Calculated properties

Calculations on Zr2ZnC (P63/mmc) with PBEsol yield a mean atomic volume of 16.6 A^3/atom.

With HSE06, we obtain for BaCu2Bi2 (P4/nmm) a mean atomic volume of 25.8 A^3/atom.

With PBEsol, we obtain for ZnHg₄Se₂Te₃ (R3m) ((11-20) biaxial strain, ε = -2%) a mean atomic volume of 30.3 A^3/atom.

With LDA, we obtain for B₂PSb (R3m) (+1% [0001] uniaxial strain) a mean atomic volume of 14.7 A^3/atom.

With PBEsol, we obtain for CdPt₅ (P4/mmm) a mean atomic volume of 15.5 A^3/atom.

Calculations on AlGaB₃N₅ (R3m) with r²SCAN+D4 yield a mean atomic volume of 7.8 A^3/atom.

With PBEsol, we obtain for SrRu2O6 (P-31m) (-3% biaxial strain in the (0001) plane) a mean atomic volume of 13.3 A^3/atom.

With PET-OMat-S (machine-learned potential), we obtain for Mn₂CaSb₂ (P2₁/m) (remark: doubtful: it relaxed to a cell whose proportions differ from the given one's by over 8%) a mean atomic volume of 22.8 A^3/atom.

Calculations on Sn₃Ag (R-3m) with optB88-vdW yield a mean atomic volume of 28.2 A^3/atom.

Calculations on GaAl₃C₂O₂ (Fmm2) (+0.8% [010] uniaxial strain) with PET-OMAD-S (machine-learned potential) yield a mean atomic volume of 11.4 A^3/atom.

Calculations on Mg₄SeTe₃ (I-42m) with HSE06 yield a mean atomic volume of 31.7 A^3/atom.

With LDA+U, we obtain for GaAlNi₄Zr₄Sb₂ (I-4) a mean atomic volume of 16.9 A^3/atom.

With rVV10, we obtain for Ge₂S₃Se (P-3m1) a mean atomic volume of 21.3 A^3/atom.

With SevenNet-l3i5 (machine-learned potential), we obtain for SnAu₂Cd (Pm) (remark: doubtful: it relaxed to a cell whose proportions differ from the given one's by over 8%) a mean atomic volume of 22.3 A^3/atom.

With rev-vdW-DF2, we obtain for AlAg (P2/m) a mean atomic volume of 16.6 A^3/atom. Measurements on AlAg (R-3m) find a volume of 17.18 Å³/atom (diffraction).

With PET-OMat-S (machine-learned potential), we obtain for In₅As₂Sb₃ (Imm2) ((001) biaxial strain, ε = -1.5%) a mean atomic volume of 33.2 A^3/atom.

Calculations on CoTa₅ (C2/m) with r²SCAN+rVV10 yield a mean atomic volume of 16.5 A^3/atom.

Calculations on In₂Ni₃PdZr₂ (P-4m2) with MACE-MPA-0 (machine-learned potential) yield a mean atomic volume of 16.6 A^3/atom.

With HSE06, we obtain for Ca₈N₂P₂TeSe (Amm2) a mean atomic volume of 23.5 A^3/atom.

Calculations on Ag2In2Se3S (C2) with r2SCAN yield a mean atomic volume of 27.1 A^3/atom.

Calculations on CaRaBaSeO₆ (F-43m) with PET-MAD-S 1.6 (machine-learned potential) yield a mean atomic volume of 14.0 A^3/atom.

With AM05, we obtain for YRh2PtB (P4/mmm) a mean atomic volume of 14.6 A^3/atom.

With PBEsol, we obtain for MnCaF₆ (R-3m) a mean atomic volume of 11.5 A^3/atom.

Calculations on In₆NP₄As (P3m1) (pressure: 0.5 GPa) with GFN1-xTB (tight binding) yield a mean atomic volume of 25.0 A^3/atom.

With HSE06, we obtain for AuPt₂Hf (P4/mmm) a mean atomic volume of 16.8 A^3/atom.

Calculations on HfGeSe (P4/nmm) with LDA yield a mean atomic volume of 17.8 A^3/atom. As measured, HfGeSe (P4/nmm) has a volume of 18.61 Å³/atom (diffraction).

With HSE06, we obtain for OsAsSe (P2₁/c) a mean atomic volume of 17.5 A^3/atom.

Calculations on PtPdAgGa (P4mm) with PET-OMat-S (machine-learned potential) yield a mean atomic volume of 15.7 A^3/atom.

With LDA, we obtain for Na₂LiBN₂ (I4/mmm) a mean atomic volume of 12.9 A^3/atom.

Calculations on Al₂In₃Sb₅ (Cm) with r2SCAN yield a mean atomic volume of 32.7 A^3/atom.

Calculations on PtTiSe₃Te (P3m1) with LDA yield a mean atomic volume of 21.2 A^3/atom.

With LDA, we obtain for PdNb (Pmma) a mean atomic volume of 15.4 A^3/atom.